Computed values

With r2SCAN and HSE06, we obtain for In2CrTeO8 (Cmmm) a strongest infrared line of 511 cm-1, a strongest infrared line's intensity of 3026 km/mol, a total infrared intensity of 11927 km/mol and a highest polar longitudinal frequency of 836 cm-1.

With HSE06 + SOC, we obtain for tetragonal Ga4Sb2SnTe (I-42m, no. 121) a undoped Seebeck coefficient with scattering by density of states (600 K) of -513 μV/K and a undoped Seebeck coefficient with scattering by density of states (900 K) of -342 μV/K.

In experiments on CuLaO2 (3-layer polytype, R-3m), the highest zone-centre phonon is 652 cm⁻¹ (powder, Raman). Calculations on hexagonal CuLaO2 (P6_3/mmc, no. 194) with r²SCAN (remark: without LO-TO splitting) yield a highest zone-center phonon of 709 cm⁻¹.

Calculations on HgZnSe2 (Pmn21) with r2SCAN+rVV10 and r2SCAN (remark: signs depend on the cell's orientation) yield a piezoelectric stress coefficient (e15) of 0.20 C/m², a piezoelectric stress coefficient (e24) of 0.20 C/m², a piezoelectric stress coefficient (e31) of 0.23 C/m², a piezoelectric stress coefficient (e32) of 0.18 C/m² and a piezoelectric stress coefficient (e33) of -0.28 C/m².

With r²SCAN, we obtain for tetragonal GeMgO4Zn (P4_122, no. 91) a rms displacement at 298 K (Mg, c) of 0.068 Å, a rms displacement at 298 K (Mg, perpendicular to c) of 0.068 Å, a rms displacement at 298 K (Zn, c) of 0.073 Å, a rms displacement at 298 K (Zn, perpendicular to c) of 0.072 Å, a rms displacement at 298 K (Ge, c) of 0.056 Å and a rms displacement at 298 K (Ge, perpendicular to c) of 0.055 Å.

With r²SCAN, we obtain for monoclinic CuF5Sr (C2/c, no. 15) (remark: without LO-TO splitting) a highest zone-center phonon of 580 cm⁻¹.

With r²SCAN, we obtain for orthorhombic Bi3BrO4 (Pnna, no. 52) (remark: without LO-TO splitting) a highest zone-center phonon of 643 cm⁻¹.

Calculations on LaV(PO4)2 (C2) with r2SCAN+U yield a magnetic moment of 0.00 μB per atom.

With r²SCAN, we obtain for orthorhombic AsSc5Se4 (Immm, no. 71) a plasma energy (a) of 5.1 eV, a plasma energy (b) of 5.5 eV and a plasma energy (c) of 5.1 eV.

Calculations on tetragonal Al4BaO12Sb2 (I4/m, no. 87) with r²SCAN yield a compliances at 0 K (S11 + S12) of 3.21 1/TPa, a compliances at 0 K (S13) of -0.77 1/TPa and a compliances at 0 K (S33) of 3.01 1/TPa.

Calculations on CuIrSiS4 (Imma) with r²SCAN (remark: without LO-TO splitting) yield a highest zone-center phonon of 464 cm⁻¹.

With r²SCAN, we obtain for trigonal dihafnium nitride (P-3m1, no. 164) a phonon-limited resistivity at 300 K of 40.0 μΩ cm.

Calculations on tetragonal NNiOSc (P4/mmm, no. 123) with r²SCAN (remark: without LO-TO splitting) yield a highest zone-center phonon of 557 cm⁻¹.

Calculations on conduction-band electrons in monoclinic AsSeTe (C2/m, no. 12) with HSE06 + SOC yield a highest power factor over relaxation time (300 K) of 16 ×10¹⁰ W/(m K² s), a highest power factor over relaxation time (600 K) of 50 ×10¹⁰ W/(m K² s) and a highest power factor over relaxation time (900 K) of 90 ×10¹⁰ W/(m K² s).

Calculations on triclinic BaGa2Se6Si (P1, no. 1) with r2SCAN+rVV10 and r2SCAN (remark: signs depend on the cell's orientation) yield a piezoelectric stress coefficient (e11) of 0.04 C/m², a piezoelectric stress coefficient (e12) of 0.02 C/m², a piezoelectric stress coefficient (e13) of 0.01 C/m², a piezoelectric stress coefficient (e14) of -0.10 C/m², a piezoelectric stress coefficient (e15) of -0.24 C/m² and a piezoelectric stress coefficient (e16) of -0.03 C/m².

With r2SCAN+U, we obtain for HfVSi2O7 (C2) (remark: without LO-TO splitting) a highest zone-center phonon of 1186 cm⁻¹.